First-principles data

Formula  Space group  System  observed  Functional  Remark  Calculated band gap E<sub>g</sub> [eV]
NbVAu<sub>2</sub>  P4/mmm  -1.5% (110) biaxial strain  -  HSE03  -  0.0
CdMg<sub>3</sub>STe<sub>3</sub>  R3m  -  -  B1WC  -  2.5
Cd7Se3Te4  R3m  on the lattice of Hg7Se3Te4  -  HISS  -  1.3
BiInRb2I6  R-3  -3.6% biaxial strain in the (11-20) plane, other dimensions held  -  HISS+SOC  doubtful: the cells may be in different spin or electronic states, so their differences needn't come from the stated change  0.3
LaPtPb3  I4mm  -  -  HSE06 hybrid DFT  -  0.0
PtMn  P4/mmm  +1.6% uniaxial strain along [001], other dimensions held  unstrained PtMn (P4/mmm): band gap = 0 eV (metallic, no gap)  LDA (VWN)  -  0.0
As<sub>3</sub>AlN<sub>3</sub>Sb  Cm  -  -  r²SCAN-L  -  0.0
GaNbO<sub>4</sub>  I-4  -  -  HSE06 hybrid DFT  -  6.6
Pt<sub>2</sub>S<sub>2</sub>SeTe  Pm  -  -  rVV10  -  0.0
HgSn<sub>4</sub>S<sub>5</sub>  R-3m  -  -  B1WC  -  0.3
Al<sub>3</sub>BN<sub>3</sub>P  P3m1  -  -  HSE06 hybrid DFT  -  2.5
Sn4SiGe3  Pmm2  -  -  rSCAN  -  0.0
2H-TaS2  P63/mmc  -  -  HSEsol+SOC  -  0.0
BaTa<sub>2</sub>As<sub>2</sub>O<sub>11</sub>  R-3m  +2.4% (11-20) biaxial strain  -  r2SCAN meta-GGA  -  3.2
half-Heusler ZrRhSb  -  +1.5% (110) biaxial strain  -  DD-RSH-CAM  -  1.2
Sn<sub>9</sub>Si  R3m  +2% (0001) biaxial strain  -  r2SCAN meta-GGA  -  0.0
W<sub>3</sub>MoSe<sub>8</sub>  P-6m2  +2.4% (0001) biaxial strain, out-of-plane dimension fixed  -  TASK  -  0.7
Bi<sub>2</sub>O<sub>2</sub>Se  I4/mmm  +3% (110) biaxial strain  -  r2SCAN meta-GGA  -  0.7
ZrCoAs  F-43m  -2.4% (001) biaxial strain  -  SCAN0  -  2.7
Sn<sub>3</sub>SeS<sub>5</sub>  R3  -  -  GLLB-SC  -  2.4
Ti<sub>2</sub>W<sub>5</sub>  R-3m  -  -  HSE06 hybrid DFT  -  0.0
In<sub>3</sub>AlAs<sub>4</sub>  Pm  -  -  optB88-vdW  -  0.0
CuInS<sub>2</sub>  P3m1  -  CuInS2 (I-42d): band gap = 1.55 eV (bulk)  HSE06 hybrid DFT  -  1.5
ZrPd<sub>3</sub>Au<sub>2</sub>  Cmmm  +1% (001) biaxial strain  -  OFR2  -  0.0